Simulation summary

Compound  Symmetry  Case  Method  V/N [A^3/atom]  measured
tetragonal FeIr₃  P4/mmm  +1.5% biaxial strain in the (001) plane  BEEF-vdW  14.3  -
tetragonal Zn₂SnSe₄  I-42m  -  LDA  24.1  -
phase III potassium nitrate  -  +1% biaxial strain in the (10-10) plane  r²SCAN  15.1  unstrained KNO3 (R3m): volume = 15.92 Å³/atom (diffraction)
cubic germanium monosulfide  Fm-3m  -  rVV10  20.9  GeS (Pnma): volume = 20.54 Å³/atom (diffraction)
orthorhombic Ta₂NbWRu₂  Cmmm  +1.5% uniaxial strain along [001]  r²SCAN  16.2  -
MgRuIrGa  F-43m  -  PBEsol  13.9  -
orthorhombic Nb₃W₃Mo₃MnFe₂  Imm2  -  SevenNet-0 (machine-learned potential)  15.3  -
monoclinic RbCs₃KF₅  Cm  -  r²SCAN  24.5  -
hexagonal TiAg₅  P-62m  -  PET-OMAD-S (machine-learned potential)  16.5  -
rhombohedral ordered Sn₀.₅Ge₁.₅O₃  R3  at 1.5 GPa  SCAN+rVV10  13.6  -
TaNi5  P-62m  -3% uniaxial strain along [0001]  r²SCAN  11.4  -
tetragonal SrAgSi₃  I4mm  +2.4% biaxial strain in the (110) plane  HSE06  20.3  -
AlB2P2Sb  P3m1  -  LDA  16.5  -
monoclinic Ta₄Ni₇Ir  C2/m  -  r²SCAN  13.2  -
tetragonal W₂Ru₃Al  P4/mmm  -  mBEEF  13.9  -
tetragonal InMnP  P4/nmm  -  MACE-MPA-0 (machine-learned potential)  16.3  -
HfZrCoNi  Amm2  -2% biaxial strain in the (001) plane  r2SCAN+rVV10  15.6  -
KNaGa2Si2  P4mm  -  r²SCAN  23.4  -
β-mercury sulfide  -  +2% biaxial strain in the (001) plane  LDA+SOC  24.4  unstrained HgS (F-43m): volume = 25.05 Å³/atom (diffraction)
orthorhombic Li₂CdSiSe₂Te₂  Fmm2  -  r²SCAN  27.1  -
orthorhombic ordered GaP₀.₅Sb₀.₅  Pmc2₁  -  r²SCAN  24.2  -
WSTe  R3m  +1% biaxial strain in the (0001) plane  r2SCAN+rVV10  22.0  -
orthorhombic CoCuZnAl  Cmm2  -  r2SCAN+rVV10  12.0  -
monoclinic In₄BAs₃Sb₂  Cm  -  HSE06  27.2  -